DFT results

Compound	Space group	experiment	Theory	Result
MgPuO2(OH)4·2H2O	I4	-	HSE06 hybrid DFT	calculated direct band gap 3.53 eV; calculated density 4.39 g/cm^3
Y2NiFeO6	P21/c, no. 14	-	r2SCAN meta-GGA	formation energy per atom -2.66 eV per atom
BaSrAsI	P-3m1	-	r2SCAN meta-GGA	ε_elec from r2SCAN 5.31
ReTeS	F-43m, no. 216	volume = 21.19 Å³/atom (diffraction)	r2SCAN+rVV10	atomic volume 21.3 Å3/atom
Ca5Bi3Br	P63/mcm, no. 193	-	r2SCAN meta-GGA	net magnetization 0.00 μB per atom
Li3BiS3	R-3, no. 148	-	r2SCAN meta-GGA	calculated density 3.79 g/cm^3; E_compound − E_competing phases 31 meV atom⁻¹; E_coh 3.37 eV per atom
Ba5SrIn2O2	I4/mmm, no. 139	-	r2SCAN+rVV10	atomic volume 31.8 Å3/atom
CrVAsO6	C2	-	r2SCAN meta-GGA	formation energy per atom -2.00 eV per atom